First-principles data

According to WC, alpha-TeO2 (P41212) has an effective mass of electrons of 0.88 mₑ. At the DFT (PBE) level, YCr$_{4}$As$_{2}$ (Pnnm, no. 58) shows a volume per atom of 14.9 Å3/atom. Experimentally, ZnS (β, F-43m) has a band gap of 3.6 eV (0 K). At the DFT (PBE) level, ZnS (P3m1, no. 156) shows a computed E$_{g}$^dir of 2.027 eV. At the DFT-LDA level, SnSiO$_{4}$ (Cmmm, no. 65) (lattice fixed to that of TiSiO$_{4}$) shows a mean distance to the closest neighbouring atom of 1.777 Å and a mean bond length between the Sn site and its 6 nearest neighbours of 1.972 Å. According to DFT (PBEsol), PbSiS3 (R3c) has a volume per atom of 26.7 Å3/atom. According to SevenNet-l3i5 (machine-learned potential), CoAgAl (F$\bar{4}$3m, no. 216) (remark: not the ground state) has a volume per atom of 17.4 Å3/atom. As measured, GaAsO4 (P3121) has a volume of 13.61 Å³/atom (173 K, diffraction). According to DFT (PBE), α-GaAsO$_{4}$ has a volume per atom of 14.6 Å3/atom. At the HSE06 hybrid DFT level, InGaS$_{2}$ (P$\bar{6}$m2, no. 187) (lattice fixed to that of InGaSe$_{2}$) shows a computed energy gap of 1.37 eV. At the PET-OMAD-S (machine-learned potential) level, Sc4In3N7 (R3m) shows a θ$_{D}$ from elastic constants of 622.8 K. At the r2SCAN meta-GGA level, BiSbO$_{2}$Te$_{2}$ (Cmmm, no. 65) (at a pressure of 4.5 GPa) shows an electronic DOS in a window of about ±0.2 eV centered on the Fermi energy of 0.304 states/eV per atom. At the rev-vdW-DF2 level, Ge$_{3}$Si$_{3}$N$_{8}$ (P$\bar{6}$, no. 174) shows an effective mass of electrons of 0.36 mₑ. According to DFT (PBEsol), ZnO has a frequency of the lowest Γ-point optical mode (negative values denote imaginary frequencies) of 94.80 cm-1. At the DFT (PBE) level, Au$_{4}$Zn (R$\bar{3}$m, no. 166) shows an a-axis lattice constant of 2.929 Å, a lattice parameter c of 35.05 Å, a ρ of 16.32 g/cc, a mean distance to the closest neighbouring atom of 2.811 Å, a distance from zinc to the closest atom in its first coordination shell of 2.732 Å and a d$_{max}$ from Zn to its first coordination shell of 2.929 Å. In the lab, unstrained CdO (rock-salt, Fm-3m) shows a band gap of 0.8 eV (298 K, indirect). According to r2SCAN meta-GGA, wurtzite CdO (P63mc) (+3% biaxial strain in the (11-20) plane) (remark: doubtful: so small a gap may close between the k-points) has a computed energy gap of 0.06 eV. At the revPBE+D3(BJ) level, CdHgSSe (R3m, no. 160) (-1.5% uniaxial strain parallel to [0001]) shows a volume per atom of 26.9 Å3/atom. At the GW (G0W0 from PBE) level, Sc$_{2}$Ge$_{2}$Se$_{5}$ (P$\bar{3}$m1, no. 164) shows a computed E$_{g}$^dir of 1.163 eV. According to PET-OMat-S (machine-learned potential), CuCoNi$_{2}$ (R$\bar{3}$m, no. 166) has a Hill shear modulus of 81.58 GPa, an aggregate Young's modulus Y (VRH) of 212.8 GPa, an elastic stiffness constant C$_{11}$ of 322.8 GPa, an elastic stiffness constant C$_{12}$ of 124.9 GPa, an elastic stiffness constant C$_{13}$ of 99.58 GPa and an elastic stiffness constant C$_{33}$ of 337.3 GPa. According to BLYP, MgCo$_{6}$Si$_{4}$Ge$_{2}$ (P3m1, no. 156) ((0001) biaxial strain, ε = +2%) has an electronic DOS in a window of about ±0.4 eV centered on the Fermi energy of 0.490 states/eV per atom. According to DFT (PBE), Y6ScInN8 (C2/m) (+2.25% uniaxial strain along [001]) has a d$_{max}$ from Y to its first coordination shell of 2.491 Å and a mean transverse normal strain of -0.466 %. Experimentally, Fe (Fm-3m) has a C11 of 154 GPa (fcc, 1428 K), a C12 of 122 GPa (fcc, 1428 K) and a C44 of 77 GPa (fcc, 1428 K). According to r2SCAN meta-GGA, fcc Fe (remark: not the ground state; doubtful) has an elastic stiffness constant C$_{11}$ of 112.0 GPa, an elastic stiffness constant C$_{12}$ of 202.6 GPa and an elastic stiffness constant C$_{44}$ of 80.60 GPa. As measured, CdSe (Fm-3m) has a bulk modulus of 74 GPa (6-coordinate, high-pressure phase). At the RPBE level, rock-salt CdSe shows a B$_{0}$ of 54 GPa. At the PET-MAD-S 1.6+D3(BJ) (machine-learned potential) level, Ga$_{7}$AlP$_{8}$ (P3m1, no. 156) ((0001) biaxial strain, ε = -1%) shows an energy difference ΔE with respect to the unstrained lattice of 2.524 meV atom⁻¹ and an average of the two in-plane principal stresses (tension taken as positive) of -2.054 GPa. At the DFT (PBE) level, TaVO$_{5}$ (Pm, no. 6) (at a pressure of 6 GPa) shows an a-axis lattice constant of 3.756 Å, a unit-cell parameter b of 3.598 Å, a lattice parameter c of 6.234 Å, a ρ of 6.179 g/cc, a mean distance to the closest neighbouring atom of 1.823 Å and a distance from tantalum to the closest atom in its first coordination shell of 1.907 Å. In the lab, unstrained MnSe (P63mc) shows a volume of 24.70 Å³/atom (diffraction). According to MACE-MPA-0 (machine-learned potential), MnSe (P6$_{3}$/mmc, no. 194) ((11$\bar{2}$0) biaxial strain, ε = +2.4%) (remark: not the ground state) has a volume per atom of 20.7 Å3/atom.